Computed values

1. Sc8AlInN10 (P4/m): MACE-MPA-0 (machine-learned potential) atomic volume 11.3 Å^3/atom
2. SnSSe (Cm): PBE+D3(BJ) atomic volume 24.0 Å^3/atom
3. In2AlNP2 (P3m1): DFT (r2SCAN) atomic volume 20.4 Å^3/atom
4. InPbTe2 (P4/mmm): PET-OMat-S (machine-learned potential) atomic volume 33.5 Å^3/atom
5. PtPdGeSi (P2_1/m): PET-MAD-S 1.6 (machine-learned potential) atomic volume 15.7 Å^3/atom
6. Cs2SnI6 (Fm-3m): PET-OMAD-S (machine-learned potential) atomic volume 42.6 Å^3/atom; vs measured: volume 43.67 Å³/atom (293 K, diffraction)
7. PtAg3 (Pm-3m): EAM (force field) atomic volume 15.9 Å^3/atom
8. BaSrHfZrO6 (Cm): SevenNet-l3i5 (machine-learned potential) atomic volume 14.6 Å^3/atom
9. Hf2N2O (C2/m): DFT-PBEsol atomic volume 11.7 Å^3/atom
10. Te (Cmmm): optB88-vdW atomic volume 34.3 Å^3/atom; vs measured: Te (P3121): volume 34.00 Å³/atom (diffraction)
11. CrWMo2O12 (P4): DFT-PBEsol atomic volume 13.2 Å^3/atom
12. BiSbSTe2 (Cm): DFT (r2SCAN) atomic volume 32.3 Å^3/atom
13. CsK3F4 (Pm-3m): PET-MAD-S 1.6+D3(BJ) (machine-learned potential) atomic volume 21.0 Å^3/atom
14. BiGaO3 (R32): DFT-PBEsol atomic volume 12.9 Å^3/atom
15. TaNb4N5 (I4/m): PET-MAD-S 1.6 (machine-learned potential) atomic volume 10.9 Å^3/atom
16. ZrGeO4 (I41/a): PET-OMat-S (machine-learned potential) atomic volume 10.8 Å^3/atom; vs measured: volume 10.41 Å³/atom (diffraction)